| Compound | Symmetry | Case | Functional | Remark | Result | experiment |
|---|---|---|---|---|---|---|
| V3Te2 | I4/mmm | - | optB88-vdW | - | density of electronic states g(E) within roughly 0.2 eV on either side of the Fermi level 0.794 states/eV per atom | - |
| ordered ZrSi0.5Ge0.5O4 | I-4, No. 82 | - | PET-OMAD-S (machine-learned potential) | - | vt (polycrystal) 4.044 km s⁻¹; elastic Debye temperature θD 624.0 K | - |
| MgHfZrPd | P4mm, No. 99 | - | DFT-r2SCAN | - | unit-cell parameter a 3.270 Å; lattice parameter c 7.452 Å; calculated density 8.344 g/cm^3; mean nearest-neighbor separation 2.870 Å | - |
| Tl3SbSe3 | R3m, No. 160 | - | TASK | - | electron effective mass 0.36 m_e | - |
| CsTl2I3 | P-3m1, No. 164 | - | DFT-PBEsol | - | bulk modulus B0 15 GPa | - |
| Bi2SO6 | Ccce, No. 68 | - | DFT-PBEsol | - | enthalpy of formation -1.42 eV per atom | - |
| Rh3Al | I4/mmm | on the lattice of Ag3Al | DFT (LDA) | - | density of electronic states g(E) within roughly 0.2 eV on either side of the Fermi level 1.199 states/eV per atom; ⟨vF⟩ 1.911 10⁵ m/s | - |
| Sc3TiIn4 | I4/mmm, No. 139 | - | optB88-vdW | - | density of electronic states g(E) within roughly 0.2 eV on either side of the Fermi level 0.848 states/eV per atom; near-EF spin polarization -12.74 %; largest local magnetic moment (spin contribution) 0.984 μ_B | - |
| Hf3Ru2Ga | P4/mmm | - | DFT-r2SCAN | doubtful | volume 17.3 Å^3/atom | - |
| Ba2SrWO6 | Fm-3m, No. 225 | - | DFT-r2SCAN | - | calculated density 6.680 g/cm^3; mean nearest-neighbor separation 2.194 Å; unit-cell parameter a 8.611 Å; Sr-site bond length averaged over the 6 nearest neighbours 2.385 Å | - |
| Ta2MoVC4 | Pmm2, No. 25 | - | PBEsol+DMFT | - | largest long-lived d-shell local moment in the paramagnetic state 0.313 μ_B; largest instantaneous d-shell magnetic moment 1.763 μ_B; quasi-particle mass in units of the bare band mass 1.123 | - |
| Nb2TiMo | C2/m, No. 12 | - | DFT-HSE06 | without LO-TO splitting | highest-frequency Γ mode without LO–TO splitting 234 cm-1 | - |
| Ba2SrY | Cmmm, No. 65 | - | DFT-PBEsol | - | volume 46.2 Å^3/atom | - |
| Hf3NbCN3 | Pm-3m, No. 221 | - | DFT-PBEsol | - | enthalpy of formation -1.59 eV per atom | - |
| Hf3Si2 | P4/mbm | -2% biaxial strain in the (110) plane | MACE-MPA-0 (machine-learned potential) | without LO-TO splitting | highest-frequency Γ mode without LO–TO splitting 376 cm-1 | - |
| LiNbO3 (lithium metaniobate) | P-1, No. 2 | - | MACE-MPA-0 (machine-learned potential) | - | volume 12.9 Å^3/atom | LiNbO3 (R3c): volume 10.62 Å³/atom (300 K, diffraction) |